formula	space group	system	measured	theory	remark	result
Pt	Fm-3m	(110) surface, 8.4 Å film	work function = 5.4 eV ((110) face)	DFT-PBE	-	workfunction 5.4 eV
MoReSe₄	Cm, #8	-	-	PBE+D3(BJ)	-	V/N 19 A^3/atom
(110)-oriented Eu₂STe surface	P4/mmm, #123	6.2-Å-thick slab	-	DFT-PBE	-	surface energy σ 0.3 J/m2
Hf3ZrN4	Pm-3m	Ta substituting for Zr, 1 in 4	-	DFT-PBE	-	ΔE_sub 1.7 eV
Hf₃ZrO₈	P1, #1	nitrogen-on-oxygen substitution (site 8 of 8), substitution level 1/16	-	DFT-PBE	-	lattice parameter a 5.089 Å; b-axis length 5.131 Å; c-axis length 5.298 Å; mean dopant-site bond length (CN = 3) 2.163 Å; atomic volume change ΔΩ/Ω0 0.646 %
stishovite (silica)	-	(001) slab, 4.0-Å-thick slab	SiO2 (amorphous): electron affinity = 0.9 eV (300 K, approximate)	HSE06@PBE	-	electron affinity χ 4.6 eV
(010)-oriented Ga₂Al₂P₃As surface	Cm, #8	9.8-Å-thick slab	-	DFT-PBEsol	-	electron affinity χ 4.4 eV
(100)-oriented zirconium disulfide surface	Pca2₁, #29	9.6-Å-thick slab	bulk ZrS2 (P-3m1): band gap = 1.82 eV	DFT-r2SCAN	-	computed band gap Eg 1.5 eV
Ga₂Al₄PAs₅	P3m1, #156	-	-	r2SCAN+D3(BJ)	doubtful: it includes the strain energy of another functional's geometry	E_form -0.6 eV atom⁻¹
(0001)-oriented hexagonal potassium antimonide surface	-	16.0-Å-thick slab	K3Sb (phase not stated): ionisation energy = 2.6 eV (film, photoelectric threshold energy, photoemission threshold)	DFT-PBEsol	-	ionisation energy 2.4 eV
SnGe₅Si₁₀	P1, #1	-	-	SCAN	doubtful: it includes the strain energy of another functional's geometry	E_form 0.1 eV atom⁻¹
YScNb₂O₈	P2, #3	-	-	DFT-PBEsol	-	calculated density 5.361 g/cc; average distance from each atom to its closest neighbor 1.950 Å; lattice parameter a 5.004 Å; b-axis length 5.402 Å; c-axis length 5.150 Å; ∠(a, c) of the conventional cell 95.17 degrees
(0001)-oriented Li₂MnO₂ surface	P3̄m1, #164	10.5-Å-thick slab	-	DFT-PBEsol	doubtful	electron affinity χ 1.3 eV
WMo3S8	Pm	-	-	PBE+D3(BJ)	doubtful	electron effective mass 0.61 mₑ
Bi₂Sb₂Se₃Te₃	C2/m, #12	nanosheet, 1-layer slab	-	r2SCAN+D4	-	ionisation energy 5.4 eV
LiNO3	R-3c	-	-	DFT-HSE06	-	computed band gap Eg 5.3 eV